Calculated properties

compound, symmetry, case, experiment, method, remark, computed band gap [eV]
Ga3PAs2, I-4m2, -, -, GW (G₀W₀@PBE), -, 1.37
trigonal LaF3, P-3m1, pressurized to 12 GPa, LaF3 (P-3c1) at ambient pressure: band gap = 9.7 eV, AM05, -, 6.93
tetragonal ZrBaO3, I4/mcm, uniaxially strained by -0.5% along [001], "unstrained ZrBaO3 (cubic perovskite, Pm-3m): band gap = 5.33 eV", HSE06@PBE, -, 5.11
tetragonal Cs2GeBrI5, I4mm, -, -, LDA, -, 0.00
NiFe2, Fm-3m, -, -, vdW-DF-C09, -, 0.00
CaLaC12, P4/mmm, on the lattice of SrLaC12, -, rev-vdW-DF2, -, 0.00
cubic ordered InSb0.75P0.25, P-43m, -, -, B3LYP+D3(BJ)-ATM, -, 0.73
Nb2O5, P2/m, -, "band gap = 3.1 eV (monoclinic, powder, diffuse reflectance spectroscopy)", GW (G₀W₀@PBEsol), -, 2.86
triclinic HfCa4N4, P-1, -2% (100) biaxial strain, -, r²SCAN, -, 1.68
triclinic Si2GeN4, P1, +1% axial strain along [010] at fixed cross-section, -, HSE06@PBE, -, 5.13
wurtzite BeTe, -, -1.5% (0001) biaxial strain, "unstrained BeTe (zinc blende, F-43m): band gap = 2.8 eV (300 K, indirect, optical reflection)", vdW-DF-C09, -, 2.76
high quartz (SiO2), -, +1% (0001) biaxial strain, "unstrained SiO2 (quartz, P3121): band gap = 9.0 eV (approximate)", HSE06@PBE, -, 7.35
monoclinic NbLaBa2O6, C2/m, -0.8% (010) biaxial strain, -, HSE03, -, 4.33
orthorhombic In2O3, Pbcn, shear strain of +6.75% between the [010] and [100] directions, "unstrained In2O3 (cubic, Ia-3): band gap = 2.6 eV (indirect, forbidden)", HSE06@PBE, -, 2.11
rhombohedral ScBN2, R3m, with the lattice vectors of AlBN2, -, GW (G₀W₀@PBE), -, 3.52
orthorhombic NaSeH, Pbcm, -, -, PBE0@PBE, -, 4.02
cubic ordered ZnSe0.25S0.75, P-43m, pressurized to 5 GPa, -, HSE06@PBE, -, 3.27
monoclinic Sn4GeSi7, Pm, -3% (001) biaxial strain, -, HSE06, -, 0.56
ScSbSeTe2, -, "atomically thin sheet, with the lattice vectors of AsSbSeTe2", -, HSE06, -, 1.59
baddeleyite-type TiO2, P21/c, -, "TiO2 (anatase, I41/amd): band gap = 3.2 eV (bulk value)", PBEsol, -, 2.20
cubic Pb2MgTeO6, -, -, -, LAK, -, 3.18
cubic HfO2, Fm-3m, -, HfO2 (phase not stated): band gap = 5.8 eV, GW (G₀W₀@PBE), -, 5.33
GeTe, Fm-3m, on the lattice of MnTe, "unstrained GeTe (R3m): optical gap = 0.8 eV (crystalline, approximate absorption edge, probably Burstein-shifted above the true gap)", HSE06, -, 0.00
trigonal Zn3CdS3Se, P3m1, -, -, WC, -, 1.26
monoclinic CdZn2Mg3O6, Pm, uniaxially strained by -0.8% along [010], -, r²SCAN, -, 1.64
cubic ZrO2, Fm-3m, -, "band gap = 5.8 eV (cubic fluorite, indirect)", HSE06@PBE, -, 5.32
Nb3AsP2, Cm, Cm order with 42% unlike pairs, -, TPSS, -, 0.00
rhombohedral NbBSi2, R3m, -, -, PBE, -, 0.00
wurtzite GeC, P63mc, pressurized to 1.5 GPa, -, HSE06@PBE, -, 3.25
hexagonal AlB7P8, P-6m2, -, -, GFN1-xTB (tight binding), doubtful: the gap is so narrow that the bands may be crossed or inverted, 0.11
cubic SnPdCu2, F-43m, -, -, PBE, -, 0.00
trigonal Sc3YIn4N8, P3m1, -2% (11-20) biaxial strain, -, r²SCAN, -, 1.19